Calculated properties

ordered GeZr0.5Ti0.5O4 (No. 3), ε_biax = +0.75% in the (001) plane | DFT-PBE (remark: doubtful) | hole mass (harmonic mean over directions): 3.141 m_e
ordered Sc0.5In0.5N (No. 123) | DFT (r2SCAN) | volume: 12 Å³/atom
wurtzite GaAs | MS2 | theoretical smallest direct gap: 0.846 eV [lab value: GaAs (F-43m): band gap = 1.43 eV (bulk)]
h-ScN (No. 194), wurtzite input cell | PET-OMAD-S (machine-learned potential) | bulk modulus: 163 GPa [lab value: ScN (Fm-3m): bulk modulus = 221 GPa (powder, synchrotron XRD in a diamond anvil cell to 53.9 GPa)]
Co3S4 (Fd-3m), -1% biaxial strain in the (001) plane | DFT-PBE | density of states within about 0.4 eV of the Fermi level: 0.649 states/eV per atom | energy relative to the unstrained cell: 1.898 meV/atom | mean in-plane stress, positive in tension: -2.120 GPa
Ga2CaSb2 (No. 166) | DFT-PBE | theoretical band gap: 0.0 eV
CoSe (P63/mmc) | LAK | density of states within about 0.2 eV of the Fermi level: 0.627 states/eV per atom | mean Fermi velocity: 3.313 10⁵ m/s
osbornite (TiN) | DFT-PBE | volume: 10 Å³/atom [lab value: volume = 9.49 Å³/atom (diffraction)]
Li2BaSe2 (No. 139) | DFT (r2SCAN) | volume: 23 Å³/atom
HfSiC2 (P3m1), -1.5% biaxial strain in the (11-20) plane, other dimensions held | optB88-vdW (remark: doubtful) | hole mass (harmonic mean over directions): 0.802 m_e
InSc2YN4 (No. 139) | DFT-PBEsol | volume: 12 Å³/atom
In6TeSSe4, isolated sheet | DFT-PBEsol (remark: doubtful) | ionization potential: 5.6 eV
Ga2InAsSb2 (No. 119) | DFT (r2SCAN) | elastic constant C44: 38.53 GPa | Poisson's ratio (Hill average): 0.260 | Vickers hardness (empirical estimate): 4.744 GPa | longitudinal speed of sound in a polycrystal: 4.182 km/s | transverse speed of sound in a polycrystal: 2.381 km/s | elastic Debye temperature: 257.7 K
Os2RbO6 (No. 227) | DFT-PBEsol | lattice constant a: 10.15 Å | density: 7.146 g/cm³ | mean distance to the nearest neighbour: 2.049 Å [lab value: a = 10.12 Å (beta-pyrochlore)]
VSnS2Se2 (P3m1), -0.8% biaxial strain in the (0001) plane | rev-vdW-DF2 | volume: 22 Å³/atom
TaBiBa2O6 (No. 148), ε_biax = -1.6% in the (0001) plane | DFT-PBEsol | electron effective mass: 0.48 m_e
CsCl-type MgLi | DFT-PBE | bulk modulus: 26 GPa
PdCoMn2 (No. 123) | DFT (r2SCAN) | formation energy: -0.3 eV/atom
PbMnHf (No. 190) | DFT-PBE | formation energy: 0.2 eV/atom
Cd3AgPt3Co (No. 99) | PET-OMat-S (machine-learned potential) | formation energy: 0.0 eV/atom
InScYN3 (No. 44) | DFT-PBEsol | lattice constant a: 3.310 Å | lattice constant b: 4.694 Å | lattice constant c: 9.824 Å | density: 6.325 g/cm³ | mean distance to the nearest neighbour: 2.286 Å
MgO (P63/mmc) | HSE06@PBE | theoretical smallest direct gap: 4.346 eV [lab value: MgO (rock salt, Fm-3m): band gap = 7.83 eV]
ordered InP0.5As0.5 (No. 8), ε_biax = +1.6% in the (001) plane | DFT (LDA) | energy relative to the unstrained cell: 5.313 meV/atom | mean in-plane stress, positive in tension: 2.007 GPa
NbNaO3 (No. 221) | BLYP (remark: doubtful) | hole mass (harmonic mean over directions): 1.652 m_e